| Compound | Symmetry | Case | Method | Remark | Result | measured |
|---|---|---|---|---|---|---|
| RuCo2Ni2Al5 | R3m | - | r2SCAN | - | net magnetization 0.19 μ_B/atom | - |
| ZrAuCuIn | F-43m, No. 216 | - | RPA@r2SCAN | - | formation enthalpy -0.37 eV/atom | - |
| B19 WIr | - | +2.4% strain along [001], no Poisson relaxation | r2SCAN | doubtful | mean Fermi velocity ⟨v<sub>F</sub>⟩ 5.327 10⁵ m/s | - |
| CH<sub>8</sub>AsN<sub>3</sub>O<sub>4</sub> | P2<sub>1</sub>/c, No. 14 | under 8 GPa | HSE06+D3 | - | a 5.318 Å; lattice parameter b 12.10 Å; cell length c 7.834 Å; mass density 2.648 g cm⁻³; average nearest-neighbour interatomic distance 1.124 Å; minimum distance from N to its nearest neighbors 1.006 Å | CH8AsN3O4 (P21/c): a = 6.157, b = 13.705, c = 7.721 Å (single crystal, 295 K, single-crystal X-ray diffraction, on the paper's own axes) |
| SnGe<sub>2</sub>Si<sub>3</sub>N<sub>8</sub> | Pm, No. 6 | - | HSE06@PBE | - | calculated band gap E<sub>g</sub> 3.96 eV | - |
| LaSH | P-6m2, No. 187 | - | LDA | - | mean atomic volume 17.3 Å^3/atom | - |
| CaIrIn | Pnma, No. 62 | - | PBEsol | - | lowest zone-centre optic mode frequency (negative when imaginary) 53.88 cm-1 | - |
| Y<sub>2</sub>Cr<sub>2</sub>C<sub>3</sub> | C2/m, No. 12 | - | PBEsol | - | density of states within about 0.2 eV of the Fermi energy 0.651 states/eV per atom; Hill shear modulus 71.07 GPa; aggregate Young's modulus Y (VRH) 186.9 GPa; Poisson's ratio from the Hill-averaged bulk and shear moduli 0.315; v<sub>L</sub> (polycrystal) 6.751 km/s; transverse acoustic velocity v<sub>T</sub> in polycrystalline form 3.510 km/s | - |
| lithium gallium nitride (Li<sub>3</sub>GaN<sub>2</sub>) | Ia-3, No. 206 | under biaxial strain of -1% in the (110) plane | PET-OMat-S (machine-learned potential) | - | mean atomic volume 9.2 Å^3/atom | unstrained Li3GaN2 (Ia-3): volume = 9.20 Å³/atom (diffraction) |
| C<sub>12</sub>H<sub>10</sub>CuN<sub>12</sub> | P-1, No. 2 | - | r2SCAN+D3(BJ) | - | maximum distance from H to its first-shell neighbors 1.083 Å | - |
| C11H7N | P21 | at 3 GPa | non-SCC DFTB+LJ (tight binding) | - | calculated smallest valence-to-conduction band gap at the same k-point 3.230 eV | - |
| InBPSb | P3m1, No. 156 | - | r2SCAN | - | calculated smallest valence-to-conduction band gap at the same k-point 0.684 eV | - |
| Bi6O8Se | R-3 | - | HSE06 | - | calculated smallest valence-to-conduction band gap at the same k-point 2.967 eV; median optical transition energy 5.774 eV | - |
| Y<sub>6</sub>Cu<sub>4</sub>AgAu | I4/mmm, No. 139 | - | PBEsol | - | mean atomic volume 21.0 Å^3/atom | - |
| LaYNi<sub>2</sub>Ge<sub>4</sub> | Amm2, No. 38 | - | r2SCAN | - | density of states within about 0.2 eV of the Fermi energy 0.417 states/eV per atom | - |
| Li<sub>2</sub>AgTaSeS<sub>3</sub> | Cm, No. 8 | 100% unlike-species pairs, Cm ordering | PBE0 | - | calculated band gap E<sub>g</sub> 3.86 eV | - |
| TaW3S4Se4 | Imm2 | -0.8% biaxial strain in the (010) plane | HISS | - | calculated band gap E<sub>g</sub> 0.00 eV | - |
| BeCdHg<sub>4</sub>Zn<sub>2</sub>Te<sub>8</sub> | Cm, No. 8 | - | r2SCAN | - | calculated smallest valence-to-conduction band gap at the same k-point 0.358 eV | - |
| TiNi<sub>3</sub> | Pmmn, No. 59 | - | PET-OMat-S (machine-learned potential) | - | lowest zone-centre optic mode frequency (negative when imaginary) 118.4 cm-1 | - |
| TiTa4W5 | P4/mmm | - | PET-OMAD-S (machine-learned potential) | - | Hill shear modulus 50.15 GPa; aggregate Young's modulus Y (VRH) 139.8 GPa; C11 287.7 GPa; C12 186.0 GPa; C13 188.2 GPa; C33 285.3 GPa | - |
| KTlCdHfS<sub>4</sub> | I222, No. 23 | - | PBEsol | doubtful | hole effective mass (harmonic mean over directions) 0.866 m_e | - |
| Si<sub>3</sub>N | Cmmm, No. 65 | under 1.5 GPa | r2SCAN+rVV10 | - | a 6.693 Å; lattice parameter b 11.55 Å; cell length c 5.645 Å; mass density 1.496 g cm⁻³; average nearest-neighbour interatomic distance 1.938 Å; minimum distance from N to its nearest neighbors 1.113 Å | - |
| carbon ditelluride (CTe<sub>2</sub>) | Cmce, No. 64 | - | r2SCAN+D3(BJ) | without LO-TO splitting | highest Γ-point phonon frequency 1101 cm-1 | - |
| MnFeGe | Pmmn, No. 59 | under 6 GPa | rev-vdW-DF2+SOC | - | density of states within about 0.2 eV of the Fermi energy 0.622 states/eV per atom; largest on-site spin moment 2.730 μB; maximum absolute local orbital moment 0.061 μB | - |
| ScSiGeTaO<sub>8</sub> | I-4m2, No. 119 | under biaxial strain of +1.6% in the (001) plane | PET-MAD-S 1.6 (machine-learned potential) | - | E(ε) − E(0) 6.218 meV/atom; mean biaxial stress (tension positive) 5.619 GPa | - |
| Gd<sub>2</sub>Rh<sub>3</sub>Al | R-3m, No. 166 | under 5 GPa | rVV10+U | - | density of states within about 0.2 eV of the Fermi energy 0.459 states/eV per atom; spin polarisation in the vicinity of the Fermi level 12.88 %; largest on-site spin moment 7.132 μB | - |
| W<sub>2</sub>Ti<sub>3</sub>Hf<sub>2</sub>N<sub>7</sub> | R3m, No. 160 | - | r2SCAN+rVV10 | - | mean atomic volume 10.2 Å^3/atom | - |
| Ba<sub>2</sub>Li<sub>2</sub>STeF<sub>2</sub> | P4mm, No. 99 | - | HSE06 | - | calculated smallest valence-to-conduction band gap at the same k-point 3.494 eV | - |
| Mg<sub>4</sub>CdZnS<sub>6</sub> | P2/m, No. 10 | under 2 GPa | HSE06 | - | mean atomic volume 17.4 Å^3/atom | - |
| LaIrGa<sub>2</sub> | Cmcm, No. 63 | - | PBEsol | - | elastic Debye temperature θ<sub>D</sub> 200.6 K | - |
| Pr2O2Se | P-3m1 | on the lattice of Pr2O2S | r2SCAN+SOC | - | net magnetization 0.80 μ_B/atom | - |
| TiPSe | Immm, No. 71 | - | HSE06 | - | calculated band gap E<sub>g</sub> 0.00 eV | - |